* α-Sr: vdW-DF-cx aggregate shear modulus 7.09 GPa, isotropic modulus of elasticity E 17.8 GPa, isotropic transverse contraction ratio 0.257, elastic constant C11 14.9 GPa, elastic constant C12 10.9 GPa, elastic constant C13 10.9 GPa; vs observed: shear modulus 6.1 GPa (fcc), Young's modulus 15.7 GPa, Poisson's ratio 0.28 (α (A1), 298 K), C11 17 GPa (from measured phonon spectra), C12 9.9 GPa (single crystal, 298 K)